Simulation summary

| Formula | Space group | Case | Method | Remark | Result | experiment |
|---|---|---|---|---|---|---|
| MoW4C5 | P-6m2 | tantalum-for-tungsten substitution (site 1 of 2), site fraction 1/16 | MACE-MPA-0 (machine-learned potential) | - | ΔE_sub -0.24 eV | - |
| Ga5N2P3 | Imm2 | - | DFT (r2SCAN) | - | enthalpy of formation -0.39 eV per atom | - |
| InPdTiMg | P4mm | cobalt-for-palladium substitution, doped with 12.5% cobalt | DFT (r2SCAN) | - | density of states N(E) averaged over approximately EF ± 0.4 eV 0.687 states/eV per atom | - |
| CuV2F12 | P-1 | - | DFT (LDA) | doubtful: it includes the strain energy of another functional's geometry | enthalpy of formation -2.77 eV per atom | - |
| SnGeO3 | R-3 | - | MACE-MPA-0 (machine-learned potential) | doubtful: it includes the strain energy of another functional's geometry | mixing energy relative to Sn2O3 and Ge2O3 in the R-3 structure 103.4 meV per atom | - |
| AlZn2Au2 | P2/c | - | DFT-PBEsol | - | density of states N(E) averaged over approximately EF ± 0.4 eV 0.287 states/eV per atom | - |
| wolframite-type MgWO4 | P2/c | Re substituting for Mg, 1 in 4 | r²SCAN+rVV10 | - | computed widest band gap in the vicinity of the Fermi level 2.262 eV; computed occupied-unoccupied gap 0.075 eV | MgWO4 (P2/c): optical gap = 4.17 eV (at an unstated temperature, by ultraviolet–visible spectroscopy, on a sample made by solid-state reaction) |
| gray As | R-3m | 2D form, 4L | HSEsol | - | computed E_gap 0.00 eV | bulk As (grey amorphous): band gap = 1.2 eV (300 K) |
| BaAu3TlIn2 | Pm | - | DFT (r2SCAN) | - | bulk modulus B0 61 GPa | - |
| Hf8Al | I4/mmm | - | DFT-PBEsol | - | enthalpy of formation -0.08 eV per atom | - |
| GaAlBN3 | Cmc21 | - | M06 | - | computed widest band gap in the vicinity of the Fermi level 5.894 eV; computed occupied-unoccupied gap 5.894 eV | - |
| (100)-oriented Ga3Co4Ta surface | I4/mmm | 6.1 Å slab | r²SCAN+rVV10 | - | density of states N(E) averaged over approximately EF ± 0.2 eV 0.532 states/eV per atom; spin polarization P close to the Fermi level -23.16 %; largest atomic spin magnetic moment 1.160 Bohr magnetons | - |
| (11-20)-oriented FeTaB4 surface | P6/mmm | 9.3 Å slab | PBEsol+DMFT | - | computed E_gap 0.00 eV | - |
| CdCl2 | R-3m | 2D form, 5L | HSE06@PBE | - | ionisation energy 8.87 eV | - |
| PdTiSi | Pnma | - | DFT (r2SCAN) | - | lattice parameter a 6.337 Å; unit-cell parameter b 3.767 Å; c-axis lattice parameter 7.388 Å; mass per unit volume 6.868 g/cc; mean nearest-neighbour distance 2.482 Å; closest atom–atom distance 2.407 Å | a = 6.324, b = 3.779, c = 7.394 Å (quoted from experiment, on the paper's own axes) |
| PbSn4Se5 | C2/m | neutral Se vacancy (next to 1 Pb and 5 Sn), 30-atom cell, from the pure elements | DFT (r2SCAN) | - | formation energy E_f 2.21 eV | - |
| AlCu2Ti | P2/m | neutral titanium-on-aluminum antisite, 36-atom cell, chemical potentials of the pure elements | PET-OMAD-S (machine-learned potential) | - | formation energy E_f 0.45 eV | - |
| LaY3Bi2AsTe | C2/m | - | HSEsol | doubtful: it includes the strain energy of another functional's geometry | mixing energy relative to La4Bi2AsTe and Y4Bi2AsTe in the P2/m structure 27.08 meV per atom | - |
| PtNiSr3O6 | R-3c | neutral strontium vacancy defect, supercell size: 44 atoms | PBE0-1/3 | doubtful | computed widest band gap in the vicinity of the Fermi level 2.028 eV | - |
| (110)-oriented AlCuFeTi surface | F-43m | 8.3 Å slab | DFT-PBEsol | doubtful | density of states N(E) averaged over approximately EF ± 0.2 eV 0.754 states/eV per atom; spin polarization P close to the Fermi level -8.18 %; largest atomic spin magnetic moment 1.065 Bohr magnetons | - |
| Ni2VTiSi3Ge | C2/m | - | DFT (r2SCAN) | - | enthalpy of formation -0.32 eV per atom | - |
| Tl2Li4ICl5 | I-42m | - | DFT (r2SCAN) | - | Debye temperature derived from elastic moduli 167.8 K | - |
| AlIrF6 | R-3 | neutral iridium vacancy defect, supercell size: 32 atoms | hybrid DFT (HSE06) | - | computed widest band gap in the vicinity of the Fermi level 2.361 eV; computed occupied-unoccupied gap 2.361 eV; total spin moment ms of the cell 3 Bohr magnetons; largest atomic spin magnetic moment 0.594 Bohr magnetons | - |
| NbTaLi6O8 | Pm | - | SevenNet-l3i5 (machine-learned potential) | - | Hill shear modulus 28.00 GPa; isotropic Young's modulus in the Voigt–Reuss–Hill (VRH) scheme 72.31 GPa; highest zone-center phonon frequency of the computed cell 803.0 1/cm; mixing energy relative to Li3NbO4 and Li3TaO4 in the Pmn21 structure 0.003 meV per atom; Poisson's ratio (Hill) 0.291; polycrystalline longitudinal elastic wave velocity vl 4.929 km/s | - |